According to r²SCAN+rVV10, In2Mg2O5 (#164) has an average electron effective mass of 0.28 m₀. At the rVV10 level, C4H8N2O2Se (P-1) (-1.5% uniaxial strain along [010]) (remark: doubtful) shows a harmonic average of the effective mass of holes over crystal directions of 3.175 m₀. At the MS-B86bl level, SrBi2S4 (#63) (remark: doubtful: it includes the strain energy of another functional's geometry) shows a heat of formation of -0.79 eV/atom. At the vdW-DF-cx level, C6H12N2O8 (#2) shows a calculated lowest direct bandgap of 3.645 eV. In the lab, unstrained CrN (Fm-3m) shows a volume of 8.92 Å³/atom (diffraction). According to DFT (PBEsol), CrN (#194) (ε_[1-100] = -1%, uniaxial) has a V/N of 7.8 Å^3/atom. According to MS-B86bl, Sr2Au3AlGe4 (#115) (ε_[001] = -0.8%, uniaxial) has an average DOS within approximately ±0.2 eV of the Fermi level of 0.290 states/eV per atom. According to MS2, SrSnHf2O6 (#123) (remark: doubtful) has an average electron effective mass of 0.82 m₀. According to hybrid DFT (HSE06), In3PAsSb (#6) (ε_[100] = -3.6%, uniaxial) has a lowest photon energy hν with α ≥ 10 μm⁻¹ of 1.906 eV, an optical reflectance for 589 nm light of 36.97 %, a refractive index at a wavelength of 589 nm of 3.958, a refractive index at a wavelength of 193 nm of 1.182 and an optical constant k at λ = 193 nm of 2.482. According to PET-OMAD-S (machine-learned potential), NbRuIrCu (#47) has a V/N of 13.9 Å^3/atom. At the SCAN level, Cs2KCrF6 (#225) shows a maximum local spin moment of 2.830 μ_B. As measured, HfN (Fm-3m) has a volume of 11.53 Å³/atom (diffraction). At the DFT (r2SCAN) level, rock-salt HfN (Fm-3m) shows a V/N of 11.5 Å^3/atom. Experiment gives unstrained ZrO2 (monoclinic, P21/c) a smallest direct gap of 5.3 eV (electron energy loss spectroscopy). At the hybrid DFT (HSE06) level, antipolar orthorhombic ZrO2 ([010], [001] shear strain component = +3%) shows a calculated lowest direct bandgap of 5.525 eV. At the DFT (r2SCAN) level, Ta2NbMo3 (#123) shows an average DOS within approximately ±0.4 eV of the Fermi level of 0.743 states/eV per atom. At the DFT (PBEsol) level, tetragonal CrB (pressure: 5 GPa) shows an average DOS within approximately ±0.2 eV of the Fermi level of 0.515 states/eV per atom. At the EAM (force field) level, FeCo2Ni2Pt (Amm2) (Amm2 order with 57% unlike pairs) shows an energy relative to the ordered Cm structure of -0.154 meV atom⁻¹. At the PBEsol+DMFT level, Ni3Ir4 (#139) shows a maximum dynamically screened moment of a d shell in the paramagnetic state of 0.188 μ_B, an instantaneous d-shell moment (maximum over sites) of 1.054 μ_B and a mass enhancement factor of 1.344.